crystal  space group  case  theory  remark  result  measured
Al3Ni2Eu  Cmcm  -  PBE+U  -  magnetic moment per atom 1.20 μB per atom  -
Ge2SiN4  Pm  +2% uniaxial strain along [010], other dimensions held  DFT-LDA  -  nearest-neighbor distance averaged over all atoms 1.783 angstrom; shortest bond length from Si to its first coordination sphere 1.733 angstrom; distance from silicon to the furthest atom in its first coordination sphere 1.796 angstrom  -
Al6N3P2As  P3m1  -  MACE-MPA-0 (machine-learned potential)  -  volume 15.5 Å3/atom  -
Ni3Au  R-3m  lattice parameters set to AuCu3 values  DFT (PBE)  -  magnetic moment per atom 0.44 μB per atom  unstrained Ni0.75Au0.25 (alloy, Fm-3m): saturation moment per atom = 0.32 μB (quenched solid solution, from saturation magnetisation extrapolated to 0 K)
TiSiC2  R3m  ε_[11-20] = +1.6%, uniaxial  DFT (PBEsol)  -  volume 11.7 Å3/atom  -
GaIn4AlTe3Se3  -  two-dimensional (2D) nanosheet, -0.75% equibiaxial in-plane strain  DFT (r2SCAN)  -  orientationally averaged effective hole mass (harmonic average) 3.056 m₀; strain energy per atom 1.044 meV per atom; mean normal membrane stress (tension positive) -0.588 N/m  -
ZnCo2O3  C2/m  magnetic ordering: ferromagnetic  DFT (r2SCAN)  doubtful: it includes the strain energy of another functional's geometry  E_f -1.14 eV atom⁻¹  -
NbLi7O6  R3  biaxially strained by +2% in the (10-10) plane  DFT (PBE)  doubtful  electron effective mass m* 2.62 m₀  -
ordered Ge0.5SiSn0.5C  Imm2  -  PBEsol+D3  -  density of states within about 0.2 eV of the Fermi energy 0.256 states/eV per atom  -
Zr2CB  P4/mmm  -  DFT (PBEsol)  -  elastic stiffness coefficient c13 87.12 GPa; elastic stiffness coefficient c33 426.1 GPa; elastic stiffness coefficient c44 105.2 GPa; isotropic Poisson ratio (VRH) 0.239; speed of sound (longitudinal, polycrystalline) 7.623 km/s; polycrystalline shear wave velocity 4.464 km/s  -
Gd3AlC  Pm-3m  +1% biaxial strain in the (001) plane, other dimensions held  DFT (PBE)  doubtful  density of states within about 0.2 eV of the Fermi energy 0.468 states/eV per atom; spin polarisation near the Fermi level -17.13 %  -
C14 Mn2Zr  -  antiferromagnetic order between adjacent (11-20) planes  DFT-LDA  -  density of states within about 0.4 eV of the Fermi energy 1.382 states/eV per atom; maximum spin magnetic moment on a single atom 0.001 μ_B  -
Fe3RuC4  R3  biaxially strained by -1.5% in the (11-20) plane  PET-OMAD-S (machine-learned potential)  -  strain energy per atom 6.173 meV per atom; half-trace of the in-plane stress tensor (compression negative) -7.636 GPa  -
PdCo2Fe  P4mm  biaxially strained by +2.4% in the (110) plane  PW91  -  magnetic moment per atom 1.65 μB per atom  -
NaAs  P212121  -  DFT-LDA  -  volume 22.9 Å3/atom  -
TiTaN2  P-6m2  -  DFT (PBEsol)  -  crystallographic density D_x 10.55 g/cc; nearest-neighbor distance averaged over all atoms 2.168 angstrom; a 2.903 angstrom; c 5.537 angstrom; average Ti-site bond length (6 nearest neighbors) 2.162 angstrom  -
ordered In0.5Al0.5Sb  P-4m2  biaxially strained by -2.25% in the (001) plane  DFT (PBEsol)  -  volume 30.8 Å3/atom  -
ordered Zr0.75Ti0.25O2  I-42m  biaxially strained by -1.5% in the (001) plane  DFT (PBE)  -  volume 11.1 Å3/atom  -
ordered GeS0.25Se0.75  Pm  -  rev-vdW-DF2  -  E_f -0.28 eV atom⁻¹  -
CuO  Cmce  biaxially strained by -2.4% in the (001) plane  r2SCAN+rVV10  -  density of states within about 0.2 eV of the Fermi energy 0.671 states/eV per atom  -
ZnCoTe2  P-3m1  ε_[11-20] = +1.5%, uniaxial  DFT (PBEsol)  -  volume 19.7 Å3/atom  -
FePd  R-3m  -  DFT (r2SCAN)  not the ground state; doubtful: it includes the strain energy of another functional's geometry  E_f 0.08 eV atom⁻¹  -
perovskite ZrBaS3  -  +3% biaxial strain in (010), no Poisson relaxation  PBE0@PBE  -  computed minimum direct band gap 2.754 eV  unstrained ZrBaS3 (Pnma): band gap = 1.92 eV (single crystal, 295 K, band-to-band photoluminescence)
ZrCdCu2Se4  I-42m  -  DFT (r2SCAN)  -  wavenumber of the lowest-lying optical phonon at the Brillouin zone centre (negative if imaginary) 44.09 cm⁻¹  -